Simulation summary

stephanite (Ag5SbS4) / optB86b-vdW / formation energy from the elements: -0.11 eV atom⁻¹
Ca2N (R-3m) / OFR2 / formation energy from the elements: -0.85 eV atom⁻¹
B2 ScPd / vdW-DF2 / formation energy from the elements: -0.93 eV atom⁻¹ [lab value: formation enthalpy = -178 kJ/mol (give or take 0.023, by direct synthesis calorimetry)]
Tb4GaSbS9 (Aea2) / PBE+D3 / formation energy from the elements: -1.66 eV atom⁻¹
HgIn2Te4 (I-42m) / optB88-vdW / formation energy from the elements: -0.26 eV atom⁻¹
CsCl-type TmAu (Pm-3m) / vdW-DF2 / formation energy from the elements: -0.94 eV atom⁻¹
rock-salt MgS (Fm-3m) / SCAN / formation energy from the elements: -1.69 eV atom⁻¹ [lab value: formation enthalpy = -351 kJ/mol (rock-salt, 298 K)]
Ba2YInSe5 (Cmc21) / vdW-DF3-opt2 / formation energy from the elements: -1.69 eV atom⁻¹
CsSmGeSe4 (P2_12_12_1) / DFT (r2SCAN) / formation energy from the elements: -1.37 eV atom⁻¹
HoAu2 (I4/mmm) / BLYP / formation energy from the elements: -0.97 eV atom⁻¹
TaMn2 (P6_3/mmc) / vdW-DF-cx / formation energy from the elements: -0.27 eV atom⁻¹ [lab value: formation enthalpy = -43 kJ/mol (give or take 0.026, by direct synthesis calorimetry)]
B4C (Cm) / DFT (r2SCAN) / formation energy from the elements: -0.13 eV atom⁻¹ [lab value: B4C (R-3m): formation enthalpy = -71 kJ/mol (298 K)]
Cu2ZnSiS4 (Pmn21) / PBE0 / formation energy from the elements: -0.71 eV atom⁻¹
K2ZnSn2Se6 (P4/ncc) / DFT-PBE / formation energy from the elements: -0.73 eV atom⁻¹
Fe2As (P4/nmm) / B3LYP / formation energy from the elements: 0.00 eV atom⁻¹
yellow-phase CsSnI3 / HSE06+D3 / formation energy from the elements: -1.06 eV atom⁻¹